Computed values

formula  space group  case  method  remark  result  measured
CrPtSe₄  P-3m1  -  DFT-PBEsol  -  density of states within about 0.2 eV of the Fermi level 0.374 states/eV per atom; spin polarisation near the Fermi level 56.98 %; largest spin moment on one atom 2.633 μB  -
Al₂GaNSb₂  P3m1  -  DFT-r2SCAN  -  density of states within about 0.2 eV of the Fermi level 0.190 states/eV per atom  -
TiVI6  P-31m  +1% uniaxial strain along [0001], other dimensions held  DFT (LDA)  -  density of states within about 0.2 eV of the Fermi level 0.734 states/eV per atom; spin polarisation near the Fermi level 65.62 %; largest spin moment on one atom 2.014 μB  -
AlC₂Cr₄Ga  P-6m2  (0001)-plane biaxial strain: +1%  rSCAN  -  density of states within about 0.2 eV of the Fermi level 0.778 states/eV per atom  -
Ag₂AsPPb  P4mm  -  DFT (LDA)  doubtful  density of states within about 0.2 eV of the Fermi level 0.420 states/eV per atom  -
CPbTi₂ MAX phase  -  (0001)-plane biaxial strain: +0.75%  optB88-vdW  -  density of states within about 0.2 eV of the Fermi level 0.559 states/eV per atom  -
body-centered cubic K  -  -  rev-vdW-DF2  -  density of states within about 0.2 eV of the Fermi level 0.730 states/eV per atom; mean Fermi velocity 8.485 10⁵ m/s; shear modulus (Hill average) 1.23 GPa; Young's modulus (Hill average) 3.36 GPa; elastic constant C11 4.66 GPa; elastic constant C12 4.00 GPa  shear modulus 1.3 GPa (bcc), Young's modulus 3.4 GPa, C11 3.7 GPa (300 K), C12 3.1 GPa (cubic, single crystal, 298 K, adiabatic)
CoFe  Cmme  -  LAK  -  density of states within about 0.2 eV of the Fermi level 0.587 states/eV per atom; mean Fermi velocity 4.424 10⁵ m/s; spin polarisation near the Fermi level -58.64 %; largest spin moment on one atom 2.827 μB  CoFe (Pm-3m): ordered moment 2.8 μB (for Fe, ordered alloy, approximate, neutron diffraction and magnetization)
C₂GeSi₂Sn  P3m1  -  MS2  -  density of states within about 0.2 eV of the Fermi level 0.303 states/eV per atom  -
ZrN  P63/mmc  started as P63/mmc  DFT-PBEsol  -  density of states within about 0.2 eV of the Fermi level 0.263 states/eV per atom  -
AgLa₂PbSb₄  P-4m2  -  DFT (LDA)  -  density of states within about 0.2 eV of the Fermi level 0.354 states/eV per atom  -
NbTa  P2₁/m  -  DFT-r2SCAN  -  density of states within about 0.2 eV of the Fermi level 1.276 states/eV per atom; mean Fermi velocity 4.425 10⁵ m/s  -